DFT results

According to HSE06, tetragonal GaAgS2 (under uniaxial strain of +1.5% in the [001] direction) (remark: without LO-TO splitting) has a highest optical phonon frequency at Γ of 359 cm⁻¹. Experiment gives unstrained GaAgS2 (I-42d) a highest zone-centre phonon of 368 cm⁻¹ (a transverse E mode).
At the r2SCAN level, orthorhombic AlIn3As2Sb2 (Fmm2) (remark: doubtful: the gap is so narrow that the bands may be inverted) shows a me* of 0.03 m_e.
According to PET-MAD-S 1.6 (machine-learned potential), trigonal RuTa2 (P-3m1) has a cell volume per atom of 16 Å^3/atom.
According to r2SCAN, orthorhombic MoCr3W2 (Amm2) (remark: without LO-TO splitting) has a highest optical phonon frequency at Γ of 337 cm⁻¹.